Computed values

PBE+D4 run on beta-tridymite SiO2 in P63/mmc, -3% biaxial strain in the (11-20) plane, other dimensions held finished: calculated Eg (direct) = 5.471 eV; vs experimental value: unstrained SiO2 (P42/mnm): optical gap = 8.75 eV (single crystal, 290 K, optical absorption threshold)
HSE06@PBE run on CdSnO3 in C2/m, (010) biaxial strain, ε = +1% finished: calculated Eg (direct) = 1.997 eV; vs experimental value: unstrained CdSnO3 (Pnma): optical gap = 3.0 eV (at an unstated temperature)